DFT results

MACE-MPA-0 (machine-learned potential) gives the B2 cobalt aluminide (110) surface (8.1 Å thick film) a surface energy of 2.10 J/m2.

PBE+D3(BJ) predicts that substitutional arsenic on the sulfur site (next to 3 V) in molybdenum vanadium sulfide (MoVS4) (P-6m2, no. 187) (doped with 25% arsenic) has a density of states within about 0.4 eV of the Fermi level of 0.415 states/eV per atom, a spin polarisation near the Fermi level of 18.31 %, a net spin moment of the cell of 0.448 μB and a largest spin moment on one atom of 0.429 μB.

BKS (force field) gives cristobalite silicon dioxide (P41212, no. 92) a volume of 13.2 Å³/atom. In the lab, SiO2 (P41212) shows a volume of 14.27 Å³/atom (diffraction).

HSE06@PBE predicts that a neutral sulfur vacancy (next to 1 Hg and 3 Mg) in magnesium mercury sulfide (MgHgS2) (R3m, no. 160) (28-atom simulation cell) has a calculated widest gap near the Fermi level of 2.064 eV and a calculated gap between filled and empty levels of 2.064 eV.

PBEsol predicts that aluminum hafnium zirconium oxide (Al4HfZrO10) (Amm2, no. 38) has a volume of 11.1 Å³/atom.

PET-OMat-S (machine-learned potential) gives a neutral nitrogen vacancy in CHf5N4 (I4/m, no. 87) (30 atoms per supercell, pure elements as reference) a defect formation energy of 3.48 eV.

PBE gives substitutional lithium on the nickel site in manganese nickel chloride (MnNiCl4) (Cmmm, no. 65) (1 out of 4) a net spin moment of the cell of 13 μB and a largest spin moment on one atom of 4.220 μB.

PBE+D3(BJ) gives the GaInPSb (11-20) surface (P3m1, no. 156) (4.3 Å thick film) an ionization energy of 5.06 eV.